Simulation summary

DFT-r2SCAN predicts that Ce substituting for Nb in rock-salt NbC (space group Fm-3m) (1 in 16) has a density of states within about 0.4 eV of the Fermi level of 0.355 states/eV per atom.
r²SCAN+D3(BJ) gives a two-dimensional crystal of ZrPt4S5Se5 (space group Cm) (2 ML) (remark: doubtful) an electron affinity of 5.00 eV.
GW (G₀W₀@r²SCAN) predicts that an As substitutional on P (As(P)) in KGaPH (space group P3m1) (on 1 of 9 sublattice sites) has a calculated widest gap near the Fermi level of 2.994 eV and a calculated gap between filled and empty levels of 2.994 eV.
DFT-HSE06 predicts that Ge substituting for Sb in Th3Sb4 (space group I-43d) (1 in 16) has a calculated gap between filled and empty levels of 0.000 eV.
TM gives a neutral Ti-on-In antisite in Hf2TiInN (space group P4/mmm) (30-atom cell, from the pure elements) a formation energy of 0.04 eV.
optB88-vdW predicts that MgTi4Rh5 (space group P4/mmm) (remark: doubtful: it includes the strain energy of another functional's geometry) has a formation energy of -0.79 eV per atom.
BEEF-vdW predicts that Y4SeS2 (space group R-3m) has a density of states within about 0.4 eV of the Fermi level of 0.594 states/eV per atom.
DFT-PBEsol predicts that Mn6Fe2Co3Ge (space group Amm2) has a volume of 11.3 Å³ per atom.
WC predicts that a neutral W vacancy defect (Vac(W)) in Nb6WRh (space group Pm-3) (32-atom supercell, referenced to the pure elements) (remark: doubtful: it includes the strain energy of another functional's geometry) has a formation energy of 3.03 eV.
MS0 gives a neutral Bi interstitial in Au3InSnBi (space group R3) (24-atom cell) (remark: doubtful: the cells may differ in a second way, such as a distortion that only some of them made, so their differences needn't come from the stated change) a density of states within about 0.4 eV of the Fermi level of 0.384 states/eV per atom.
When MgS (Fm-3m) is measured, the volume is 17.61 Å³/atom (diffraction). MS1 gives MgS (space group F-43m) a volume of 22.8 Å³ per atom.
DFT-r2SCAN gives F substituting for Cl in Cs2SnCl2At2 (space group I4/mmm) (1 in 10) a substitution energy of -1.34 eV.
DFT-HSE06 predicts that a La2ZnTiO6(010) slab (space group P2_1/c) (t_film = 11.2 Å) has a surface energy of 1.02 J/m².
Measurements on TlCl (Pm-3m) find a volume of 29.68 Å³/atom (diffraction). DFT-r2SCAN gives TlCl (space group Fm-3m) a volume of 33.2 Å³ per atom.
N12 gives a vanadium substitutional on Zn in monoclinic ZnWO4 (on 1 of 4 sublattice sites) a net spin moment of the cell of 3 μB and a largest spin moment on one atom of 2.160 μB.
HSE12 predicts that a Co substitutional on Cu (Co(Cu)) in Ni3CuAl4 (space group Pmmm) (on 1 of 4 sublattice sites) has a density of states within about 0.4 eV of the Fermi level of 0.245 states/eV per atom.
DFT-r2SCAN predicts that a Fe8Sn(001) slab (space group I4/mmm) (t_film = 5.3 Å) has a density of states within about 0.2 eV of the Fermi level of 0.608 states/eV per atom, a spin polarisation near the Fermi level of -51.20 % and a largest spin moment on one atom of 3.063 μB.
DFT-r2SCAN gives a Ti substitutional on vanadium (Ti(V)) in A15 V3Ni (on 1 of 24 sublattice sites) a density of states within about 0.4 eV of the Fermi level of 1.227 states/eV per atom.
WC predicts that neutral antisite Mg on the Rh sublattice (Mg(Rh)) (site 1 of 2) in MgRh2Ni (space group I-4m2) (32-atom supercell, referenced to the pure elements) (remark: doubtful: it includes the strain energy of another functional's geometry) has a formation energy of -0.25 eV.
DFT-PBEsol predicts that a Ti substitutional on Si (Ti(Si)) in Zr2Si (space group I4/mcm) (on 1 of 8 sublattice sites) has a density of states within about 0.4 eV of the Fermi level of 0.770 states/eV per atom.
EAM (force field) gives Au8Ag3 (space group C2/m) (remark: without LO-TO splitting) a highest zone-center phonon of 153 cm⁻¹.
optPBE-vdW predicts that neutral interstitial C (C(i)) in Ca2Pt4NiGe3 (space group P-4m2) (30-atom host supercell) has a density of states within about 0.4 eV of the Fermi level of 0.556 states/eV per atom.
GAM gives a neutral H interstitial in MoNi14Ga (space group P4/mmm) (32-atom cell, from the pure elements) (remark: doubtful: it includes the strain energy of another functional's geometry) a formation energy of 0.03 eV.
As measured, Zn2SiO4 (willemite, R-3) has a formation enthalpy of -2.4352 eV/atom (298 K). DFT-r2SCAN gives wadsleyite-type Zn2SiO4 a formation energy of -2.18 eV per atom.
OFR2 predicts that LaTiIr2Ga (space group I-4m2) has a density of states within about 0.2 eV of the Fermi level of 0.807 states/eV per atom.
HISS gives a neutral Hf vacancy defect (Vac(Hf)) (next to 4 C and 2 N) in Hf2Ta2C3N (space group Pmmm) (32-atom host supercell) a density of states within about 0.4 eV of the Fermi level of 0.140 states/eV per atom.
DFT-r2SCAN gives a Re substitutional on Bi (Re(Bi)) in Bi2O2Se (space group I4/mmm) (on 1 of 18 sublattice sites) a lattice constant a of 3.896 Å, a lattice constant c of 12.45 Å, a mean distance from the doped site to its 4 nearest neighbours of 1.929 Å and a change in volume per atom of 1.499 %.
AM05 predicts that Cd3Al2GaBi3Te3 (space group Cm) (remark: doubtful: it includes the strain energy of another functional's geometry) has a formation energy of -0.15 eV per atom.
HSEsol gives the (001) surface of Ti2Al (space group Pnma) (12.6 Å film) a calculated band gap of 0.00 eV.
DFT-PBEsol predicts that a SrHgSn(11-20) slab (space group P6_3mc) (t_film = 7.4 Å) has a mean distance to the nearest neighbour of 3.061 Å, a distance between the film's outermost nuclei of 5.397 Å and a shortest distance between two atoms of 2.907 Å.
DFT-PBEsol predicts that Sb substituting for Ge in Cu7Ge (space group Fm-3m) (1 in 4) (remark: doubtful) has a density of states within about 0.4 eV of the Fermi level of 0.316 states/eV per atom.
DD-PBE0 predicts that a neutral Se vacancy defect (Vac(Se)) in Li2HgSiSe4 (space group I-42m) (32-atom host supercell) has a calculated widest gap near the Fermi level of 1.929 eV and a calculated gap between filled and empty levels of 1.929 eV.